crystal	symmetry	experiment	method	atomic volume [Å³/atom]
cubic PbO (plumbous oxide)	#204	PbO (P4/nmm): volume 19.83 Å³/atom (295 K, diffraction)	HSE06	28.5
rhombohedral NaTi3O2N2	#166	-	r2SCAN	10.0
tetragonal indium protactinium oxide (InPaO4)	#88	-	r2SCAN	12.8
hexagonal niobium indium nitride (Nb2InN)	#194	-	r2SCAN	15.6
orthorhombic intermetallic Zr2Mn2FeAl	#63	-	r2SCAN	16.5
monoclinic hafnium niobium oxide (HfNbO4)	#4	-	SCAN	11.2
tetragonal intermetallic Pd4Pt5Bi	#139	-	r²SCAN+rVV10	15.8
RbNbTeO6	Ima2	-	r2SCAN	15.2
Ti19N20	Pmmm	-	r2SCAN	9.6
rhombohedral Cs3Ge3As	#160	-	HSE06	42.6
Hg10Zn6MoO15(BO3)	P1	-	r2SCAN	16.4
trigonal lithium tungsten nitride (Li13W15N28)	#147	-	r2SCAN	9.5
monoclinic Pt2Au3GeTe12	#10	-	r²SCAN+rVV10	26.2
monoclinic gadolinium copper manganese oxide (Gd7Cu16MnO32)	#3	-	r²SCAN+U	11.0
CaScHf2N4	R-3m	-	r2SCAN	12.2
monoclinic In11Ga12Ge2P23	#6	-	r²SCANh	22.7